First-principles data

With DFT-r2SCAN, we obtain for orthorhombic NbNiB₂ (Pnma, orthorhombic) a volume of 9.6 Å³ per atom.

Measurements on NbN (P-6m2) find a volume of 10.44 Å³/atom (diffraction). Calculations on WC-type niobium nitride (P6̄m2, hexagonal) with DFT-r2SCAN yield a volume of 10.9 Å³ per atom.